Simulation summary

hercynite (iron aluminate) by r2SCAN+D3 (remark: D3 may have made this false) → elastic constant C33 280 GPa, elastic constant C44 116 GPa, elastic constant C66 116 GPa; vs measured: C44 133.5 GPa (single crystal, MHz ultrasonics)